Simulation summary

trigonal Se (P3121), +4.5% uniaxial strain along [11-20] / LDA (remark: doubtful: it relaxed to a cell whose proportions differ from the given one's by over 8%) / theoretical minimum direct energy gap: 0.398 eV; vs observed: unstrained Se (P3221): smallest direct gap = 1.95 eV (at an unstated temperature)
Bi3S4 (R-3m) / HSE06 / theoretical VBM–CBM gap: 0.00 eV
S4V5 (I4/m), -0.5% [001] uniaxial strain / PBEsol+DMFT / maximum long-time d-shell magnetic moment in the paramagnetic phase: 0.225 μ_B / largest equal-time local magnetic moment of any d shell: 1.855 μ_B / quasiparticle mass enhancement: 1.303
BiSe2 (C2/m), +0.75% biaxial strain in the (001) plane / rev-vdW-DF2 / volume: 28.0 Å³ per atom
ScRh2PtB (P4/mmm) / PET-OMat-S (machine-learned potential) (remark: without LO-TO splitting) / highest phonon wavenumber at q = 0 (without LO–TO splitting): 610 cm-1
RbCdSbCl6 (P312) / HSE06 / theoretical VBM–CBM gap: 4.34 eV
Ge2PbSSe2 (Imm2) / SOGGA11 (remark: doubtful: it relaxed to a cell whose proportions differ from the given one's by over 8%) / formation energy per atom: -0.21 eV per atom
C5H8F4N2O (C2/c) / rVV10 (remark: without LO-TO splitting) / highest phonon wavenumber at q = 0 (without LO–TO splitting): 3038 cm-1
CN2Nb2V (P-3m1) / TPSS / density of electronic states g(E) within roughly 0.2 eV on either side of the Fermi level: 0.608 states/eV per atom
O7SrTi2Zr (C2) / MACE-MPA-0+D3(BJ) (machine-learned potential) / volume: 15.0 Å³ per atom
CuP2Si (I-42d), -1.2% [100] uniaxial strain / PET-OMAD-S (machine-learned potential) / E_strain: 0.092 meV atom⁻¹ / uniaxial stress (tension positive): -0.155 GPa
Cl6CsV (F-43m) / optPBE-vdW / volume: 32.0 Å³ per atom
Fe3Ni2 (P4/mmm), +0.8% uniaxial strain along [100] / r2SCAN / lattice parameter c: 17.97 Å / density ρ: 8.319 g cm⁻³ / ⟨dNN⟩: 2.503 Å / shortest Fe–X distance (X in the first shell): 2.499 Å / longest Fe bond length in the first coordination shell: 2.627 Å / average Poisson strain: -0.207 %
ordered Mg0.5Cd0.5CoTe2 (I-4m2) / MACE-MPA-0 (machine-learned potential) / formation energy per atom: -0.10 eV per atom
Ni4Pd3 (Immm) / MACE-MPA-0 (machine-learned potential) / lowest zone-center optical phonon frequency (negative if imaginary): 71.93 cm-1
S4SiY5 (I4/m) / HISS / theoretical VBM–CBM gap: 0.00 eV
CaGa2O6Si (Cc) / PBEsol / formation energy per atom: -2.51 eV per atom
Zn2ScPN4 (I-4) / PBEsol / elastic modulus C13: 145.7 GPa / elastic modulus C33: 271.0 GPa / elastic modulus C44: 85.37 GPa / Poisson's ratio from the Hill-averaged bulk and shear moduli: 0.323 / vL (polycrystal): 7.458 km s⁻¹ / vt (polycrystal): 3.816 km s⁻¹
C11b Cr2Al (I4/mmm), +1% uniaxial strain along [001] / HSE06 / volume: 12.3 Å³ per atom
C12H14N4O6Cd (P-1) / rev-vdW-DF2 (remark: doubtful: it includes the strain energy of another functional's geometry) / formation energy per atom: -0.41 eV per atom
Pd4AuCuSn4 (Pm) / PBEsol / density of electronic states g(E) within roughly 0.2 eV on either side of the Fermi level: 0.359 states/eV per atom
NiPd5Si3 (I-4m2), -1% [100] uniaxial strain / r2SCAN / volume: 14.8 Å³ per atom
Cu5Ru3Ti8 (P4mm) / MACE-MPA-0 (machine-learned potential) / formation energy per atom: -0.18 eV per atom
Zr4Pd3Au (Pm) / MACE-MPA-0 (machine-learned potential) / lowest zone-center optical phonon frequency (negative if imaginary): 56.69 cm-1
S2Sb (C2/m) / B3PW91 / theoretical minimum direct energy gap: 2.415 eV
C2Cr3N3Ta2 (P3m1), (0001)-plane biaxial strain: -0.75% / PBEsol / density of electronic states g(E) within roughly 0.2 eV on either side of the Fermi level: 0.232 states/eV per atom / E_strain: 2.494 meV atom⁻¹ / average in-plane stress (tensile positive): -5.684 GPa
Au4HfScSi2 (Amm2) / SevenNet-0 (machine-learned potential) (remark: doubtful: it relaxed to a cell whose proportions differ from the given one's by over 8%) / formation energy per atom: -0.52 eV per atom
CrZn12 (Im-3), lattice parameters set to CrAl12 values / HSE06 / theoretical VBM–CBM gap: 0.00 eV
InSbS3 (P3m1) / rVV10 / formation energy per atom: -0.51 eV per atom
CsIn3 (I-4m2), -0.5% uniaxial strain along [001] / PET-OMAD-S (machine-learned potential) / volume: 34.5 Å³ per atom; vs observed: unstrained CsIn3 (I-4m2): volume = 34.77 Å³/atom (diffraction)
ordered Ge0.75Si0.25 (C2/m), +1.5% [100] uniaxial strain / HSE06@PBE / theoretical minimum direct energy gap: 1.085 eV
As2In4NSb (R3m) / MS-PBEl / density of electronic states g(E) within roughly 0.2 eV on either side of the Fermi level: 0.110 states/eV per atom